DFT results

RPBE predicts that TaVN2 (#25) has a formation energy of -0.9 eV/atom.
PBEsol predicts that TiCo6Ge6 (#191) has a formation energy of -0.4 eV/atom.
r2SCAN gives Tl2Ga2SeTe3 (#42) (remark: doubtful: it includes the strain energy of another functional's geometry) a formation energy of -0.5 eV/atom.
PBEsol gives La2TiInO6 (R-3) a volume of 13 Å³/atom.
PBEsol predicts that Mo3P (trimolybdenum phosphide) (#121) (under uniaxial strain of -1.5% in the [001] direction) has a computed band gap of 0.0 eV. In the lab, unstrained Mo3P (I-42m) shows a band gap of 0 eV (a metal, no gap).
PBEsol predicts that ScBN2 (#31) has a hole mass (harmonic mean over directions) of 0.455 m_e.
PBEsol predicts that ZrTiO4 (zirconium titanate) (#11) (5 GPa) (remark: doubtful) has a hole mass (harmonic mean over directions) of 1.947 m_e.
PBE gives Al5PAs4 (#160) (remark: doubtful: it includes the strain energy of another functional's geometry) a formation energy of -0.5 eV/atom.
PBEsol predicts that ZnSiO3 (zinc metasilicate) (#44) ((100)-plane biaxial strain: +2.4%, cell clamped out of plane) has a computed smallest direct gap of 1.970 eV.
rev-vdW-DF2 predicts that a sheet of Mo3Se4Te2 has a formation energy of -0.3 eV/atom.
PET-OMAD-S (machine-learned potential) gives CdHgS2 (#160) a volume of 25 Å³/atom.
PBEsol predicts that MnP-type FeP (Pnma) (+2% biaxial strain in the (001) plane, other dimensions held) (remark: not the ground state) has a mean distance to the nearest neighbour of 2.222 Å, a shortest distance from Fe to its first shell of neighbours of 2.222 Å and a longest distance from Fe to its first shell of neighbours of 2.345 Å.
PBEsol gives Nb7Co6 (#166) ((0001)-plane biaxial strain: +2%, cell clamped out of plane) a density of states within about 0.4 eV of the Fermi level of 1.101 states/eV per atom, an energy relative to the unstrained cell of 17.08 meV/atom and a mean in-plane stress, positive in tension of 9.584 GPa.
PBE predicts that Pb2SiGe3 (#156) ((0001) biaxial strain, ε = +3%) has a strain normal to the (0001) plane of -2.031 %.
RPBE gives LiNbO3 (C2/m) a computed band gap of 3.7 eV. Experimentally, LiNbO3 (R3c) has a band gap of 4.0 eV (approximate value).
HSE06@PBE gives a 2D slab of SbI3 (antimony(III) iodide) (biaxial strain ε∥ = -1.6%) an ionization potential of 6.5 eV.
r2SCAN predicts that KNiPS4 (#136) ((001) biaxial strain, ε = +3%) has a volume of 28 Å³/atom.
PBEsol gives HfTiO4 (hafnium titanate) (#166) (10 GPa) an electron effective mass of 0.89 m_e.
PBEsol gives Na2Be2AsSb (#187) a bulk modulus of 41 GPa.
optB88-vdW predicts that cubic perovskite yttrium monoaluminate (#221) has a hole mass (harmonic mean over directions) of 0.754 m_e, a shear modulus (Hill average) of 145.4 GPa, a Young's modulus (Hill average) of 353.1 GPa, an elastic constant C11 of 381.9 GPa and an elastic constant C12 of 118.0 GPa.
LDA predicts that MnMoN2 (#187) has a density of states within about 0.4 eV of the Fermi level of 0.560 states/eV per atom and a largest spin moment on one atom of 2.046 μB.
PBEsol gives Ca2NCl (calcium nitride chloride) (#166) (under uniaxial strain of -3% in the [0001] direction, other dimensions fixed) (remark: without LO-TO splitting) a highest zone-center phonon of 434 cm-1.
PBE predicts that W3Mo5N8 (#156) has a density of states within about 0.4 eV of the Fermi level of 0.387 states/eV per atom.
PBEsol gives AlPO4 (aluminum orthophosphate) (#113) a density of 4.140 g/cm³, a mean distance to the nearest neighbour of 1.727 Å, a lattice constant a of 4.353 Å, a lattice constant c of 5.163 Å and a mean distance from the P site to its 6 nearest neighbours of 1.744 Å. When AlPO4 (berlinite, P3121) is measured, the density is 2.64 g/cm³.
PET-OMat-S+D3(BJ) (machine-learned potential) predicts that Zn2STe (#156) has an elastic constant C44 of 17.30 GPa, a Poisson's ratio (Hill average) of 0.332, a longitudinal speed of sound in a polycrystal of 4.194 km/s, a transverse speed of sound in a polycrystal of 2.103 km/s and an elastic Debye temperature of 244.4 K.
TPSS predicts that RuPt (R-3m) (+1% biaxial strain in the (0001) plane) has a volume of 15 Å³/atom.
LDA (VWN) predicts that ZrNiSi2 (Pmn21) has a computed band gap of 0.0 eV.
MACE-MPA-0 (machine-learned potential) predicts that Ti3WSi4 (#47) has a formation energy of -0.4 eV/atom.
EAM (force field) predicts that NiAl (C2/m) (-1% biaxial strain in the (010) plane) has an energy relative to the unstrained cell of 2.375 meV/atom and a mean in-plane stress, positive in tension of -3.117 GPa.
r²SCAN+D3(BJ) predicts that TiSiP2I2 (#6) (1 GPa) has a density of states within about 0.2 eV of the Fermi level of 0.252 states/eV per atom.
revPBE gives CsKF2 (#123) (remark: doubtful) a hole mass (harmonic mean over directions) of 1.565 m_e.
LDA predicts that CdI2-type platinum(IV) selenide has a density of states at the Fermi level of 0.271 states/eV per atom.